First-principles data

When CrMn₃Ni₂ intermetallic [Amm2] is calculated with LDA, the D(E) averaged from about 0.2 eV below to about 0.2 eV above E_F is 1.315 states/eV per atom.

We ran r²SCAN0 on FeSi-type RuGe (+0.75% uniaxial strain along [001]) (remark: doubtful) and found that its calculated energy band gap is 1.37 eV. In the lab, unstrained RuGe (B20 cubic, P213) shows a band gap of 0.15 eV (ceramic, electrical resistivity).

We ran r2SCAN on Hf₂Ir₂Co₂InPb [P4̄m2] and found that its R at 589 nm is 48.20 %, its refractive index at a wavelength of 589 nm is 4.866, its k (589 nm) is 1.780, its refractive index at a wavelength of 193 nm is 1.728 and its k (193 nm) is 2.541.

We ran PBEsol+SOC on the cesium rhodium sulfide CsRhS₂ [R3m] and found that its directionally averaged hole effective mass (harmonic mean) is 1.286 m_0.

When MgZnSiAl2 [I4mm] is calculated with HSEsol, the calculated energy band gap is 0.00 eV.

We ran r²SCAN+D3(BJ) on ordered Bi₂Se₀.₂₅S₁.₂₅Te₁.₅ [Pm] and found that its ΔE_f is -0.38 eV per atom.

We ran PET-OMat-S (machine-learned potential) on Ru₂CuNiAl₄ intermetallic [P4mm] and found that its lowest ω_opt(Γ) (< 0 if imaginary) is 97.79 cm^-1.

When the chromium tungsten boride Cr₃WB₄ [Pc] (+1.2% biaxial strain in the (001) plane) is calculated with MGGAC, the D(E) averaged from about 0.4 eV below to about 0.4 eV above E_F is 0.545 states/eV per atom.

We ran OFR2 on As₂SnTeSe₄ [P1] (on the lattice of Sb2SnTeSe4) (remark: doubtful) and found that its m_e* is 0.79 m_0.

When the gold boride Au₄B [R3̄m] (-2.4% biaxial strain in the (0001) plane) is calculated with SCAN, the D(E) averaged from about 0.2 eV below to about 0.2 eV above E_F is 0.344 states/eV per atom.

We ran HSE06 on MgCu₂SiSe₄ [I4̄2m] and found that its mean atomic volume is 22.2 Å^3/atom. As measured, MgCu2SiSe4 (Pmn21) has a volume of 21.98 Å³/atom (293 K, diffraction).

When LaYScGaC [Pmmm] (+1.6% biaxial strain in the (001) plane, other dimensions held) is calculated with r2SCAN, the average nearest-neighbor distance ⟨d_NN⟩ is 2.607 angstrom, the shortest Sc–neighbor distance in the first coordination shell is 2.304 angstrom and the maximum first-shell bond length around scandium is 2.305 angstrom.

We ran PBEsol on Ta4Mo3 [I4/mmm] and found that its lowest ω_opt(Γ) (< 0 if imaginary) is 53.84 cm^-1, its R at 589 nm is 56.65 %, its refractive index at a wavelength of 589 nm is 3.477, its k (589 nm) is 3.470, its refractive index at a wavelength of 193 nm is 1.002 and its k (193 nm) is 3.160.

When the lanthanum chromium aluminum oxide LaCr₂AlO₆ [R3] is calculated with r²SCAN+rVV10 (remark: not the ground state; doubtful), the m_e* is 1.57 m_0.

When Si₃Ge₆C [R3m] (-2% uniaxial strain along [0001]) is calculated with r2SCAN, the mean atomic volume is 19.5 Å^3/atom.

We ran GLLB-SC on ordered Mg₀.₂Cd₀.₈S₀.₆Te₀.₁Se₀.₃ [Pm] (at 2 GPa) and found that its directionally averaged hole effective mass (harmonic mean) is 0.567 m_0.

When C₁₄H₄S₁₂ [P1̄] (at 2 GPa) is calculated with HSE06+D3, the calculated minimum direct band gap is 1.814 eV.

We ran HSE06 on BaSr₂Zn₄ intermetallic [Immm] and found that its mean atomic volume is 31.4 Å^3/atom.

We ran SevenNet-l3i5 (machine-learned potential) on Ba₂SrY₃Ag₃Sn₃ [Imm2] (+2% biaxial strain in the (100) plane, other dimensions held) and found that its strain-induced change in total energy is 4.793 meV per atom and its average in-plane normal stress (+ tensile, − compressive) is 1.190 GPa.

We ran vdW-DF2 on mu-Nb₆Co₇ [R3̄m] and found that its D(E) averaged from about 0.4 eV below to about 0.4 eV above E_F is 1.404 states/eV per atom, its electron spin polarization in an energy window around E_F is -1.72 % and its highest spin magnetic moment among all atomic sites is 0.577 Bohr magnetons.

We ran r²SCAN+D3(BJ) on ordered PtSe₁.₂Te₀.₈ [P3̄m1] (+0.75% uniaxial strain along [1-100]) and found that its length of lattice vector a is 3.890 angstrom, its lattice parameter c is 25.51 angstrom, its mass density is 9.779 g cm⁻³, its average nearest-neighbor distance ⟨d_NN⟩ is 2.589 angstrom, its shortest Se–neighbor distance in the first coordination shell is 2.546 angstrom and its maximum first-shell bond length around selenium is 2.585 angstrom.

We ran HSE06+BSE on CuPN2 [I-42d] (-0.8% uniaxial strain along [001]) and found that its R at 589 nm is 17.22 % and its refractive index at a wavelength of 589 nm is 2.419.

When Al₃NiCu₂ intermetallic [P4mm] is calculated with revTPSS, the D(E) averaged from about 0.2 eV below to about 0.2 eV above E_F is 0.184 states/eV per atom.

We ran r2SCAN on Ta₂Ru₅ intermetallic [R3̄m] and found that its D(E) averaged from about 0.2 eV below to about 0.2 eV above E_F is 1.154 states/eV per atom.

We ran r2SCAN on Cs2UO2Cl4 [C2/m] (+2.25% biaxial strain in the (001) plane, other dimensions held) and found that its lowest ω_opt(Γ) (< 0 if imaginary) is 33.74 cm^-1, its one-third of the trace of the high-frequency dielectric tensor is 2.676 and its mean long-wavelength refractive index is 1.636. Experimentally, unstrained Cs2UO2Cl4 (C2/m) has a refractive index of 1.608 (at 589 nm, least principal value).

When CGe₁₁Si₂ [R3m] is calculated with r2SCAN, the D(E) averaged from about 0.4 eV below to about 0.4 eV above E_F is 0.056 states/eV per atom.

We ran r2SCAN on the thallium ytterbium selenide TlYbSe₂ [P6₃/mmc] and found that its bulk modulus is 45 GPa.

When the strontium gallium silicide Sr₄GaSi₃ [Pmm2] (-0.5% uniaxial strain along [001]) is calculated with PBEsol, the D(E) averaged from about 0.2 eV below to about 0.2 eV above E_F is 0.385 states/eV per atom, the strain-induced change in total energy is 0.106 meV per atom and the uniaxial stress (+ tensile, − compressive) is -0.287 GPa.

We ran PET-OMAD-S (machine-learned potential) on La₂Ir₃CuGa₄ intermetallic [P4̄m2] and found that its mean atomic volume is 18.4 Å^3/atom.

We ran PBEsol+SOC on the copper molybdenum oxide CuMoO₄ [Cmcm] and found that its net spin moment is 0.17 μB/atom.

We ran MACE-MPA-0 (machine-learned potential) on Ta₃Co₄Cu intermetallic [Pmmm] and found that its lowest ω_opt(Γ) (< 0 if imaginary) is 56.54 cm^-1.

We ran PBEsol on the potassium indium hydride K₂InH₅ [P4/mmm] and found that its lowest ω_opt(Γ) (< 0 if imaginary) is 69.82 cm^-1.